## SrCaRu$_2$O$_6$ (space group I$\bar{4}$2m, tetragonal), -3% uniaxial strain along [110]
PET-OMat-S (machine-learned potential) results
volume per atom: 11.9 Å³ per atom

## 1T-SnS$_2$, -3% uniaxial strain along [11-20]
PBE+D3(BJ) results
lowest q = 0 optical phonon frequency ν$_{opt}$ (minus sign if imaginary): 195.5 cm-1
average ε$_∞$: 8.217
static refractive index n(0) averaged over directions: 2.867
measured: unstrained SnS2 (CdI2 type, P-3m1): refractive index = 2.72 (single crystal, at 2100 nm, in the basal plane, 300 K, reflectivity); unstrained SnS2 (P-3m1): electronic permittivity = 7.6 (in the basal plane)

## Co4VZrSi4 (space group C2/m)
DFT (PBE) results
DOS near E$_F$ (about ±0.2 eV): 0.586 states/eV per atom
spin polarization P close to the Fermi level: 11.47 %
largest local magnetic moment (spin contribution): 0.983 μB

## InGa$_4$AlAs$_6$ (space group Cm, monoclinic)
DFT (PBEsol) results
density ρ: 5.102 g/cm^3
mean NN distance: 2.463 Å
lattice constant a: 21.03 Å
b lattice parameter: 4.045 Å
c-axis length: 6.660 Å
conventional unit-cell parameter β: 90.00 deg

## Si3GeSn2 (space group Imm2), -0.8% uniaxial strain along [001]
DFT (PBEsol) results
DOS near E$_F$ (about ±0.2 eV): 0.086 states/eV per atom
strain energy: 0.366 meV per atom
σ (uniaxial, tension positive): -0.603 GPa

## ScGa$_2$AlN$_4$ (space group P$\bar{4}$2m, tetragonal), at 8 GPa
HSE06 hybrid DFT results
calculated E$_g$: 4.15 eV

## SnSi$_5$ (space group I$\bar{4}$m2, tetragonal)
LAK results
hole effective mass (harmonic mean over directions): 0.207 m_0

## NbZrTi$_2$O$_8$ (space group Pmm2, orthorhombic)
DFT (PBEsol) results
E$_f$: -3.01 eV atom⁻¹

## CdZnSSe (space group Pmm2, orthorhombic), -1.6% uniaxial strain along [001]
Stillinger-Weber (force field) results
remark: without LO-TO splitting
highest phonon wavenumber at q = 0 (without LO–TO splitting): 430 cm-1

## cubic spinel Ge$_3$N$_4$
PET-OMAD-S (machine-learned potential) results
E$_f$: -0.15 eV atom⁻¹
measured: Ge3N4 (phase not stated): formation enthalpy = -15.7 kcal/mol, or -0.0973 eV/atom (298 K)

## TaNb$_3$C$_2$N$_2$ (space group C2/m, monoclinic), +4.5% biaxial strain in the (100) plane, other dimensions held
AM05 results
DOS near E$_F$ (about ±0.2 eV): 0.392 states/eV per atom
strain energy: 91.96 meV per atom
average in-plane stress (tensile positive): 27.38 GPa

## In$_5$N$_2$As$_3$ (space group C2, monoclinic), -1.5% biaxial strain in the (001) plane
DFT-LDA results
strain energy: 3.872 meV per atom
average in-plane stress (tensile positive): -1.924 GPa